Simulation summary

cubic gallium monophosphide by PBE+D3(BJ) (remark: without LO-TO splitting) → maximum zone-center phonon frequency (no LO-TO splitting) 362 cm⁻¹; vs observed: highest zone-centre phonon = 364.8 cm⁻¹ (far-infrared ellipsometry)
ZrSiN$_2$O (P2$_1$, no. 4) by DFT-r2SCAN (remark: without LO-TO splitting) → maximum zone-center phonon frequency (no LO-TO splitting) 970 cm⁻¹
TaSnTe$_4$, 2D sheet by DFT-PBEsol (remark: without LO-TO splitting) → maximum zone-center phonon frequency (no LO-TO splitting) 181 cm⁻¹
ordered In$_{0.5}$Al$_{0.5}$N (Cm, no. 8) by DFT-PBE (remark: without LO-TO splitting) → maximum zone-center phonon frequency (no LO-TO splitting) 681 cm⁻¹
rock-salt ZnO (Fm-3m), +1% biaxial strain in the (001) plane by r2SCAN+D3(BJ)-ATM (remark: without LO-TO splitting) → maximum zone-center phonon frequency (no LO-TO splitting) 289 cm⁻¹; vs observed: ZnO (P63mc): highest zone-centre phonon = 552 cm⁻¹ (the silent B1 mode, at 10 K, by inelastic neutron scattering, on a single crystal)
3R-MoS2 (R3m) by DFT (LDA) (remark: without LO-TO splitting) → maximum zone-center phonon frequency (no LO-TO splitting) 470 cm⁻¹; vs observed: MoS2 (P63/mmc): highest zone-centre phonon = 470 cm⁻¹ (300 K, infrared reflectivity)
FeCoCu (P3m1) by MACE-MPA-0 (machine-learned potential) (remark: without LO-TO splitting) → maximum zone-center phonon frequency (no LO-TO splitting) 224 cm⁻¹
Hg5S4Te (I-4m2) by Stillinger-Weber (force field) (remark: without LO-TO splitting) → maximum zone-center phonon frequency (no LO-TO splitting) 345 cm⁻¹
PtS2, sheet by DFT-PBE (remark: without LO-TO splitting) → maximum zone-center phonon frequency (no LO-TO splitting) 329 cm⁻¹
HfWSiPd (Pmmm), at 5 GPa by DFT-PBE (remark: without LO-TO splitting) → maximum zone-center phonon frequency (no LO-TO splitting) 283 cm⁻¹
NbW2 (Fmmm) by MACE-MPA-0 (machine-learned potential) (remark: without LO-TO splitting) → maximum zone-center phonon frequency (no LO-TO splitting) 221 cm⁻¹
ordered AlSe$_{0.5}$S$_{0.5}$ (P$\bar{3}$m1, no. 164) by PBE+D3(BJ) (remark: without LO-TO splitting) → maximum zone-center phonon frequency (no LO-TO splitting) 478 cm⁻¹
TaNb2CN2 (C2) by PET-MAD-S 1.6 (machine-learned potential) (remark: without LO-TO splitting) → maximum zone-center phonon frequency (no LO-TO splitting) 619 cm⁻¹
naquite (iron monosilicide), uniaxially strained by -4.5% along [111], zero transverse strain by DFT-PBEsol (remark: without LO-TO splitting) → maximum zone-center phonon frequency (no LO-TO splitting) 534 cm⁻¹; vs observed: unstrained FeSi (cubic B20, P213): highest zone-centre phonon = 454 cm⁻¹ (single crystal, 4 K, far-infrared reflectivity)
ordered TaGa$_{0.5}$Al$_{0.5}$ (Pmmm, no. 47) by SevenNet-0 (machine-learned potential) (remark: doubtful: it relaxed to a cell whose proportions differ from the given one's by over 8%; without LO-TO splitting) → maximum zone-center phonon frequency (no LO-TO splitting) 315 cm⁻¹
SrHfBi$_2$Sb$_2$ (Aem2, no. 39) by PET-MAD-S 1.6 (machine-learned potential) (remark: without LO-TO splitting) → maximum zone-center phonon frequency (no LO-TO splitting) 155 cm⁻¹
In$_2$GaAlO$_6$ (R3, no. 146) by SevenNet-l3i5 (machine-learned potential) (remark: without LO-TO splitting) → maximum zone-center phonon frequency (no LO-TO splitting) 638 cm⁻¹
Cu$_2$ZnHfO$_4$ (P$\bar{3}$m1, no. 164) by MACE-MPA-0 (machine-learned potential) (remark: without LO-TO splitting) → maximum zone-center phonon frequency (no LO-TO splitting) 689 cm⁻¹
Al$_2$NP (Pmc2$_1$, no. 26) by DFT-r2SCAN (remark: without LO-TO splitting) → maximum zone-center phonon frequency (no LO-TO splitting) 673 cm⁻¹
B1 sodium hydride by DFT (LDA) (remark: without LO-TO splitting) → maximum zone-center phonon frequency (no LO-TO splitting) 559 cm⁻¹; vs observed: highest zone-centre phonon = 500.3 cm⁻¹ (powder, zone-centre TO phonon)
Mn$_3$RhN (Pm$\bar{3}$m, no. 221), external pressure of 3 GPa by DFT-r2SCAN (remark: without LO-TO splitting) → maximum zone-center phonon frequency (no LO-TO splitting) 598 cm⁻¹
Be12Ni (I4/mmm) by PET-OMat-S (machine-learned potential) (remark: without LO-TO splitting) → maximum zone-center phonon frequency (no LO-TO splitting) 885 cm⁻¹
SrMgFeH6 (F-43m) by SevenNet-0 (machine-learned potential) (remark: without LO-TO splitting) → maximum zone-center phonon frequency (no LO-TO splitting) 1930 cm⁻¹
Cs$_2$AgInI$_6$ (P4/mmm, no. 123) by PET-OMAD-S (machine-learned potential) (remark: without LO-TO splitting) → maximum zone-center phonon frequency (no LO-TO splitting) 157 cm⁻¹